Q: What does PBEsol give for hexagonal H4NF (space group No. 186) (at p = 12 GPa)?
A: The lowest optical phonon at the zone centre (negative if imaginary) is -114.8 cm⁻¹.

Task: estimate the r²SCAN result for Ge2Si (space group P3m1) (-2.25% biaxial strain in the (0001) plane).
Answer: energy relative to the unstrained cell 14.96 meV/atom and mean in-plane stress, positive in tension -4.938 GPa

In the lab, unstrained SrTiO3 (I4/mcm) shows a volume of 11.84 Å³/atom (diffraction).
Task: estimate the PBEsol result for tetragonal SrTiO3 (space group No. 140) (under uniaxial strain of -1% in the [100] direction).
Answer: volume 11.7 Å³ per atom

Task: estimate the LC-ωPBE result for rhombohedral ZnAlSbTe (space group No. 160) (under uniaxial strain of +2% in the [1-100] direction).
Answer: theoretical smallest direct gap 6.233 eV